When AgPtCuAl5 in No. 99 is calculated with r2SCAN meta-GGA (remark: doubtful: two programs disagree under PBEsol), the real refractive index (193 nm) is 0.966.

When BaAl2ZrO6 in R-3 is calculated with GGA-PBEsol, the real refractive index (193 nm) is 2.105, the 193 nm extinction coefficient is 0.550, the mean long-wavelength refractive index is 1.842 and the ne − no is -0.093.

We ran GGA-PBEsol on CaZrPb2O6 in No. 216 and found that its real refractive index (193 nm) is 2.116, its 193 nm extinction coefficient is 1.668, its mean long-wavelength refractive index is 2.431 and its ne − no is 0.000.

We ran GGA-PBEsol on RbLiGeF6 in No. 149 and found that its real refractive index (193 nm) is 1.615, its 193 nm extinction coefficient is 0.006, its mean long-wavelength refractive index is 1.392 and its ne − no is -0.005.

We ran GGA-PBEsol on K2PdF3Cl in No. 38 (remark: doubtful: two programs disagree under PBEsol) and found that its real refractive index (193 nm) is 0.880.

We ran r2SCAN+rVV10 on H4NiO2I2 in No. 53 (2.5 GPa) (remark: doubtful) and found that its real refractive index (193 nm) is 2.827.

When spinel nickel germanate (7.5 GPa) is calculated with r2SCAN meta-GGA (remark: doubtful: two programs disagree under PBEsol), the real refractive index (193 nm) is 1.813.

When L12 Pt3Sn is calculated with r2SCAN meta-GGA (remark: doubtful: two programs disagree under PBEsol), the real refractive index (193 nm) is 2.012.

When Li2YSbS4 in No. 119 is calculated with r2SCAN meta-GGA, the real refractive index (193 nm) is 1.980 and the 193 nm extinction coefficient is 1.414.

When SnSb2O6 in C2/c is calculated with r2SCAN meta-GGA, the real refractive index (193 nm) is 1.961 and the 193 nm extinction coefficient is 1.067.

When ordered Sn0.5Si0.5C3 in No. 38 (+2% uniaxial deformation along [010], cell otherwise fixed) is calculated with r2SCAN+rVV10, the real refractive index (193 nm) is 1.111 and the 193 nm extinction coefficient is 0.934.

When AgCu3 in No. 129 is calculated with GGA-PBEsol (remark: doubtful: two programs disagree under PBEsol), the real refractive index (193 nm) is 1.042.

When ZrRuSi in No. 189 (ε_[11-20] = +4.5%, uniaxial) is calculated with TM, the real refractive index (193 nm) is 1.946 and the 193 nm extinction coefficient is 1.995.

When SrNbF6 in No. 225 is calculated with r2SCAN meta-GGA (remark: doubtful: two programs disagree under PBEsol), the real refractive index (193 nm) is 1.727.

We ran r2SCAN meta-GGA on AuZn5 in P-62m (remark: doubtful: two programs disagree under PBEsol) and found that its real refractive index (193 nm) is 0.591.

We ran GGA-PBEsol on SrPd3Au2 in No. 191 (remark: doubtful: two programs disagree under PBEsol) and found that its real refractive index (193 nm) is 1.160.

We ran GGA-PBEsol on CdHfF6 in No. 123 and found that its real refractive index (193 nm) is 1.681 and its 193 nm extinction coefficient is 0.245.

When HfSe3 (hafnium triselenide) in No. 11 (-3% (001) biaxial strain) is calculated with r2SCAN meta-GGA, the real refractive index (193 nm) is 2.051 and the 193 nm extinction coefficient is 2.279.

When Cs4Ge2Cl4IBr3 in Amm2 is calculated with DD-RSH-CAM, the real refractive index (193 nm) is 1.708.

We ran GGA-PBEsol on Pb2ZrTiO6 in P4/mmm and found that its real refractive index (193 nm) is 2.266, its 193 nm extinction coefficient is 2.023 and its mean long-wavelength refractive index is 2.759. In experiments on PbZr0.5Ti0.5O3 (alloy, P4mm), the refractive index is 2.54 (film, ellipsometry at 633 nm).

We ran r2SCAN meta-GGA on Ta2AgO6 in No. 2 and found that its real refractive index (193 nm) is 2.269 and its 193 nm extinction coefficient is 1.200.

When ZrPt6Cu in No. 123 (16 GPa) is calculated with r2SCAN meta-GGA (remark: doubtful: two programs disagree under PBEsol), the real refractive index (193 nm) is 1.229.

We ran r2SCAN meta-GGA on In3Al3PSb5 in No. 25 (lattice fixed to that of In3Ga3PSb5) (remark: doubtful) and found that its real refractive index (193 nm) is 0.621.

We ran r2SCAN meta-GGA on Pt4Ag3Sn in I4/mmm (remark: doubtful: two programs disagree under PBEsol) and found that its real refractive index (193 nm) is 1.513.